First-principles data

defect chalcopyrite cadmium indium telluride (I-4) / vdW-DF3-opt2 / a-axis length 6.279 Å / cell parameter along the c axis 12.520 Å [experiment: a = 6.205, c = 12.401 Å (X-ray diffraction)]
TiFe (Pm-3m) / rev-vdW-DF2 / a-axis length 2.933 Å [experiment: a = 2.975 Å (CsCl type)]
211 MAX phase vanadium aluminium carbide / r2SCAN+rVV10 / a-axis length 2.880 Å / cell parameter along the c axis 13.097 Å [experiment: a = 2.91, c = 13.1 Å (MAX phase, single crystal)]
Sc$_2$Al (P6$_3$/mmc) / LAK / a-axis length 4.914 Å / cell parameter along the c axis 6.203 Å [experiment: a = 4.888, c = 6.166 Å (Ni2In type, powder, X-ray diffraction)]
orthorhombic BeSiN2 (Pna21) / r2SCAN / a-axis length 4.973 Å / lattice constant b 5.745 Å / cell parameter along the c axis 4.676 Å [experiment: a = 2.869, c = 4.668 Å (mean value; basic cell, superstructure ignored, on the paper's own axes)]
B20 osmium monosilicide / r2SCAN+D4 / a-axis length 4.744 Å [experiment: a = 4.729 Å (cubic)]
Sr2Nb2O7 (Cmc21) / B3LYP / a-axis length 3.965 Å / lattice constant b 27.374 Å / cell parameter along the c axis 5.797 Å [experiment: a = 3.933, b = 26.726, c = 5.683 Å (on the paper's own axes)]
zinc-blende InSb (F-43m) / B3LYP / a-axis length 6.662 Å [experiment: a = 6.5 Å (zincblende, 300 K, approximate)]